GGA-PBE gives BeAl2O4 [Fd-3m] a shear modulus of 150 GPa and a Young's modulus of 362 GPa. In experiments on BeAl2O4 (Pnma), the shear modulus is 160 GPa (single crystal, aggregate average of measured single-crystal elastic constants) and the Young's modulus is 446 GPa.
r2SCAN+rVV10 predicts that hexagonal InPtLa [P6̄2m, no. 189] has a shear modulus of 33 GPa and a Young's modulus of 89 GPa.
r2SCAN+rVV10 gives orthorhombic PtRb₂Se₂ [Cmc2₁, no. 36] a shear modulus of 11 GPa and a Young's modulus of 29 GPa.
r²SCAN gives cubic AuTcTi₂ [Fm3̄m, no. 225] a shear modulus of 39 GPa and a Young's modulus of 109 GPa.
r2SCAN+rVV10 gives trigonal Be₂MnP₂ [P3̄m1, no. 164] a shear modulus of 59.4 GPa and a Young's modulus of 148 GPa.
r²SCAN gives monoclinic CdMoO₇S [P2₁, no. 4] a shear modulus of 11.5 GPa and a Young's modulus of 29 GPa.
r2SCAN+rVV10 predicts that tetragonal sodium tetrathiostannate [P4̄2₁c, no. 114] has a shear modulus of 12 GPa and a Young's modulus of 32 GPa.
r²SCAN gives tetragonal SnIr₂LaSi [P4/nmm, no. 129] a shear modulus of 65 GPa and a Young's modulus of 171 GPa.
r²SCAN gives NaSiH3 [R3m] a shear modulus of 2.6 GPa and a Young's modulus of 7 GPa.
r²SCAN predicts that KAl2PS6 [I422] has a shear modulus of 10 GPa and a Young's modulus of 23 GPa.
r2SCAN+rVV10 gives orthorhombic NiLi₂O₂ [Immm, no. 71] a shear modulus of 58 GPa and a Young's modulus of 149 GPa.
r²SCAN predicts that orthorhombic ZnPd₂As [Cmcm, no. 63] has a shear modulus of 37 GPa and a Young's modulus of 103 GPa.
r²SCAN gives monoclinic Pt₄MgYB₄ [C2, no. 5] a shear modulus of 53 GPa and a Young's modulus of 143 GPa.
r²SCAN gives ThRu2B2 [Fddd] a shear modulus of 59 GPa and a Young's modulus of 161 GPa.
GGA-PBE predicts that PrB6 [Pm-3m] has a shear modulus of 114.5 GPa and a Young's modulus of 282 GPa.
r²SCAN gives tetragonal Be₂Pd [I4/mmm, no. 139] (no spin) a shear modulus of 73 GPa and a Young's modulus of 190 GPa.
r2SCAN+rVV10 gives orthorhombic Zn₃Rb₂S₄ [Ibam, no. 72] a shear modulus of 19 GPa and a Young's modulus of 49 GPa.
r²SCAN predicts that tetragonal Pt₃VMg₂ [P4/mmm, no. 123] has a shear modulus of 81 GPa and a Young's modulus of 207 GPa.
r²SCAN predicts that hexagonal AuScGe [P6̄2m, no. 189] has a shear modulus of 56 GPa and a Young's modulus of 144 GPa.
GGA-PBE gives hexagonal AgMgLa [P6̄2m, no. 189] a shear modulus of 14 GPa and a Young's modulus of 39 GPa.
r²SCAN predicts that cubic AlBe₅ [F4̄3m, no. 216] has a shear modulus of 83 GPa and a Young's modulus of 203 GPa.
r²SCAN predicts that cubic CdAg₂Hf [Fm3̄m, no. 225] has a shear modulus of 33 GPa and a Young's modulus of 91 GPa.
r2SCAN+rVV10 gives β-lead dioxide a shear modulus of 48 GPa and a Young's modulus of 130 GPa.
r2SCAN+rVV10 predicts that Rb2Pt3S4 [Fmmm] has a shear modulus of 12 GPa and a Young's modulus of 32 GPa.
r²SCAN predicts that monoclinic YKRb₂F₆ [P2₁/c, no. 14] has a shear modulus of 13 GPa and a Young's modulus of 35 GPa.
r²SCAN predicts that V3B4 [Immm] has a shear modulus of 249 GPa and a Young's modulus of 582 GPa.
r²SCAN gives tetragonal MoNbN [P4/nmm, no. 129] a shear modulus of 170 GPa and a Young's modulus of 431 GPa.
r²SCAN gives cubic BeOs₂Cr [Fm3̄m, no. 225] a shear modulus of 131 GPa and a Young's modulus of 343 GPa.
r²SCAN predicts that hexagonal In₃Au₂IrLu₃ [P6̄2m, no. 189] (no spin) has a shear modulus of 41 GPa and a Young's modulus of 110 GPa.
r2SCAN+rVV10 predicts that RbScBr3 [P63/mmc] has a shear modulus of 7 GPa and a Young's modulus of 20 GPa.
r²SCAN predicts that orthorhombic NiCo₂Ti [Cmcm, no. 63] has a shear modulus of 70 GPa and a Young's modulus of 187 GPa.
GGA-PBE predicts that Pd [Fm-3m] (no spin) has a shear modulus of 42 GPa and a Young's modulus of 116 GPa. When Pd (Fm-3m) is measured, the shear modulus is 44.1 GPa (polycrystal, 293 K) and the Young's modulus is 117 GPa (99.5% purity).